{"compound": "BaCaRu2O6", "space_group": "No. 44", "method": "HSE06", "maximum local spin moment [μB]": 1.087}
{"compound": "ZnSnO3", "space_group": "R32", "system": "-1.2% biaxial strain in the (0001) plane", "method": "PET-OMAD-S (machine-learned potential)", "energy difference ΔE with respect to the unstrained lattice [meV atom⁻¹]": 3.225, "mean in-plane normal stress in the tension-positive convention [GPa]": -3.790}
{"compound": "Bi2Te3", "system": "2D form", "method": "PBE", "CBM depth below vacuum [eV]": 4.51}
{"compound": "AlIn3P4", "space_group": "P-43m", "method": "PBEsol", "remark": "without LO-TO splitting", "highest phonon wavenumber at q = 0 (without LO–TO splitting) [cm⁻¹]": 394}
{"compound": "Ba2ZrMnO6", "space_group": "No. 123", "method": "PBEsol", "net spin moment [μB/atom]": 0.30}
{"compound": "hcp Cu", "system": "(11-20)-plane biaxial strain: +1%", "method": "PBEsol", "remark": "doubtful", "mean in-plane normal stress in the tension-positive convention [GPa]": 2.523}
{"compound": "KScO2", "space_group": "No. 166", "system": "uniaxial strain ε = -1.5% along [1-100]", "method": "PET-MAD-S 1.6 (machine-learned potential)", "lowest optical phonon frequency at Γ (imaginary shown as negative) [cm⁻¹]": 122.4}
{"compound": "Ga3AlP4", "space_group": "No. 8", "method": "SevenNet-0 (machine-learned potential)", "mean atomic volume [Å³/atom]": 20.9}
{"compound": "Al3GaS6", "space_group": "No. 146", "system": "uniaxial strain ε = +0.75% along [0001]", "method": "MACE-MPA-0 (machine-learned potential)", "mean atomic volume [Å³/atom]": 18.0}
{"compound": "BePO3", "system": "2D form", "method": "r²SCAN+D4", "CBM depth below vacuum [eV]": 3.08}
{"compound": "Li3OCl", "space_group": "No. 221", "system": "(111)-plane biaxial strain: +1.5%", "method": "PBE", "calculated band-gap energy [eV]": 4.84}
{"compound": "AsNbO4", "space_group": "Pna21", "method": "HSE06@PBE", "calculated smallest valence-to-conduction band gap at the same k-point [eV]": 4.571}
{"compound": "Ta2O5", "space_group": "No. 25", "system": "(001)-plane biaxial strain: -1%", "method": "PBE0@PBE", "calculated smallest valence-to-conduction band gap at the same k-point [eV]": 5.131, "measured": "unstrained Ta2O5 (Amm2): band gap 4.0 eV (powder, diffuse reflectance)"}
{"compound": "Ag2BiPO6", "space_group": "No. 146", "system": "uniaxial strain ε = +1.2% along [0001]", "method": "PW91", "remark": "doubtful", "N(E) within ~0.2 eV of EF [states/eV per atom]": 0.163}
{"compound": "Gd3CdAlS7", "space_group": "No. 173", "method": "PBE+U", "net spin moment [μB/atom]": 1.75}
{"compound": "Mg3ZnS3Se", "space_group": "No. 25", "system": "(001)-plane biaxial strain: -1%", "method": "HSE06@PBE", "calculated band-gap energy [eV]": 3.61}
{"compound": "BN", "space_group": "Fm-3m", "method": "rev-vdW-DF2", "energy relative to the P63/mmc phase [meV atom⁻¹]": 1742}
{"compound": "wurtzite CdTe", "space_group": "No. 186", "method": "LDA", "calculated band-gap energy [eV]": 0.67, "measured": "CdTe (P63mc): band gap 1.47 eV (film, UV-Vis absorption)"}
{"compound": "ZrTi2NiSi4", "space_group": "No. 6", "system": "under +4.5% shear between [100] and [010]", "method": "r²SCAN", "N(E) within ~0.2 eV of EF [states/eV per atom]": 0.519}
{"compound": "TlPbI2Br", "space_group": "No. 123", "system": "pressurized to 6 GPa", "method": "PBEsol", "volumetric strain [%]": -17.65}
{"compound": "Ag2CoBi", "space_group": "No. 225", "method": "PBEsol", "net spin moment [μB/atom]": 0.35}
{"compound": "PtNiSi2", "space_group": "Pmc21", "system": "-2.25% biaxial strain in the (001) plane", "method": "PET-OMat-S (machine-learned potential)", "mean atomic volume [Å³/atom]": 13.4}
{"compound": "In2GaAlS6", "space_group": "No. 187", "system": "pressurized to 2 GPa", "method": "PBEsol", "CBM effective mass [m_e]": 0.11}
{"compound": "K6InAuS4", "space_group": "No. 148", "method": "PET-OMat-S (machine-learned potential)", "bulk modulus K [GPa]": 15}
{"compound": "TiS3", "space_group": "No. 11", "system": "(001)-plane biaxial strain: +1.5%", "method": "GW (G₀W₀@PBE)", "calculated band-gap energy [eV]": 1.01, "measured": "unstrained TiS3 (P21/m): band gap 0.9 eV (77 K, photocurrent spectroscopy)"}
{"compound": "Si3C2Ge", "space_group": "No. 44", "system": "(001)-plane biaxial strain: -3%", "method": "PBEsol", "N(E) within ~0.2 eV of EF [states/eV per atom]": 0.137, "mean in-plane normal stress in the tension-positive convention [GPa]": -9.539}
{"compound": "GaAlCO", "space_group": "No. 186", "method": "PBE", "formation energy [eV atom⁻¹]": -0.73}
{"compound": "elpasolite Cs2NaLuCl6", "space_group": "Fm-3m", "method": "PET-MAD-S 1.6 (machine-learned potential)", "mean atomic volume [Å³/atom]": 30.1}
{"compound": "Cs2Te", "space_group": "No. 194", "method": "r²SCAN", "calculated band-gap energy [eV]": 2.25, "measured": "Cs2Te (Pnma): band gap 3.2 eV (p-type)"}
{"compound": "Sr2Ga3Al5", "space_group": "No. 3", "method": "PET-OMat-S (machine-learned potential)", "isotropic shear modulus μ (Hill approximation) [GPa]": 23.32, "VRH-averaged elastic modulus E [GPa]": 60.93}
{"compound": "YSiGeTaO8", "space_group": "No. 119", "method": "r²SCAN", "calculated smallest valence-to-conduction band gap at the same k-point [eV]": 4.046}
{"compound": "YP", "space_group": "No. 216", "method": "PBE", "transverse acoustic velocity vT in polycrystalline form [km s⁻¹]": 1.629, "Debye temperature from elastic constants [K]": 175.1}